## BaPbZr2O6 in I4mm
MACE-MPA-0 (machine-learned potential) results
lowest ω<sub>opt</sub>(Γ) (< 0 if imaginary): -38.53 cm^-1

## ZrPtSi in Pnma, +0.75% (001) biaxial strain
GGA-PBEsol results
total energy per atom referenced to zero strain: 2.001 meV/atom
direction-averaged in-plane stress σ<sub>ip</sub> (positive for tension): 2.644 GPa

## Ag<sub>5</sub>NiSn<sub>2</sub> in Pm, +1% (100) biaxial strain
SevenNet-0 (machine-learned potential) results
volume: 18.4 Å3/atom

## cuprite Cu<sub>2</sub>O
PBEsol+D3(BJ) results
volume: 12.5 Å3/atom
experiment: volume 12.97 Å³/atom (diffraction)

## Ti<sub>3</sub>VNi<sub>2</sub>Al<sub>6</sub> in P2/m
GGA-PBE results
formation energy per atom: -0.43 eV/atom

## rock-salt VN in Fm-3m
GGA-PBEsol results
lattice parameter a: 4.076 Å
D<sub>calc</sub>: 6.370 g cm⁻³
⟨d<sub>NN</sub>⟩: 2.038 Å
smallest separation between any vanadium atom and another atom: 2.038 Å
experiment: a = 4.14 Å (fcc, 298 K), density 6.04 g/cm³ (B1 rock-salt, directly measured, not X-ray)

## Hf<sub>2</sub>ZrO<sub>6</sub> in Immm
GGA-PBE results
formation energy per atom: -3.45 eV/atom

## rock-salt MgS, +1.5% (001) biaxial strain
GGA-PBE results
calculated band gap: 2.60 eV